Calculated properties

When Pb$_2$LaTaO$_6$ (space group Pmm2) is calculated with PBE0@PBE, the calculated bandgap energy is 3.60 eV.

When ScInO$_3$ (space group R32) (-4.5% (0001) biaxial strain, out-of-plane dimension fixed) is calculated with PBEsol0, the calculated bandgap energy is 5.69 eV.

When MgReSbBi (space group I4/mmm) (lattice parameters set to LiReSbBi values) is calculated with GGA-PBEsol, the mean nearest-neighbour (NN) spacing is 2.865 angstrom and the mean bond length between the Mg site and its 12 nearest neighbours is 3.160 angstrom.

When Hf2ZrTi2N5 (space group Cm) (-2.4% biaxial strain in the (010) plane) is calculated with GGA-PBE (remark: doubtful), the strain energy per atom is 26.23 meV/atom.

We ran LDA on LaZn3PAs2 (space group P-6m2) and found that its cell volume per atom is 26.7 Å^3/atom.

We ran MACE-MPA-0+D3(BJ) (machine-learned potential) on Hf$_2$TiSiO$_8$ (space group I-4m2) and found that its cell volume per atom is 11.6 Å^3/atom.

When AlB$_3$N$_4$ (space group Pmm2) (at 4.5 GPa) is calculated with B3PW91, the calculated direct band gap is 4.511 eV.

Measurements on BaTiS3 (P63/mmc) find a volume of 22.92 Å³/atom (diffraction). When BaNiO3-type barium titanium trisulfide is calculated with SevenNet-0 (machine-learned potential), the cell volume per atom is 23.6 Å^3/atom.